Calculated properties

We ran r²SCAN on Sc6Zr2O (C2/m) and found that its largest site-resolved magnetic moment is 0.16 Bohr magnetons, its saturation magnetic polarisation J_s is 0.00 T, its abs(P(E_F)) is 0.00 % and its magnetic energy difference ΔE = E_other − E_FM (lowest-energy other order) is -6 meV per magnetic atom. When CuScS2 (P3m1) is calculated with HSE, the calculated minimum direct energy gap is 2.68 eV. In experiments on it, the smallest direct gap is 2.3 eV (optical absorption). When SrGaGe (P63/mmc) is calculated with r²SCAN, the r2SCAN Fermi-surface spread of the superconducting gap Δ_k, including any spin-orbit correction is 38 %, the defect-free London length λ_L calculated with r2SCAN, including the spin-orbit correction if any is 91 nm, the intrinsic coherence length ξ_0 (r²SCAN, SOC-corrected where applicable) is 105 nm, the product λ⟨ω²⟩ of EPC constant and mean square phonon frequency in r2SCAN, with any SOC correction is 111 meV² and the logarithmic average phonon frequency ω_log in r2SCAN, including any spin-orbit correction is 10.5 meV. We ran a model fitted to full electron-phonon transport (PBEsol, on bands fitted to HSE06's, with spin-orbit coupling) on rocksaline MgMoN2 and found that its n-type PF_max (averaged over directions, model fitted to full electron-phonon matrix elements) is 55 μW/(cm K²).